First-principles data

formula	symmetry	case	theory	calculated band gap [eV]	experiment
AuCN	P6mm	-	r2SCAN+D3(BJ)	1.13	-
Ga2TeSe2	P1	-	HSE06 hybrid DFT	2.02	-
Cu2CdGeTe4	No. 121	+1% uniaxial strain along [001]	DFT (PBEsol)	0.00	-
HfTa2Pt2S10	No. 12	at 1.5 GPa	rev-vdW-DF2	0.00	-
CaZrN2	No. 166	-	N12	0.42	-
Ba2WAgO6	No. 12	-	r2SCAN meta-GGA	0.00	-
Föppl-structure LiO	-	+0.75% uniaxial strain along [1-100]	DD-r2SCANH	6.62	unstrained LiO (P63/mmc): optical gap 3.0 eV (powder, 295 K, UV/Vis diffuse reflectance)
Hf9Cd3CN2	P-3m1	-	HSE06 hybrid DFT	0.00	-
Ir3Au2	No. 166	-	TM	0.00	-
TaSiC2	No. 156	-	rev-vdW-DF2	0.00	-
PtNi2Ga	No. 119	at 5 GPa	DFT (PBEsol)	0.00	-
cubic inverse perovskite Ca3SiO	-	-	HSE06 hybrid DFT	0.52	Ca3SiO (Pnma): band gap 0.87 eV (powder, diffuse reflectance)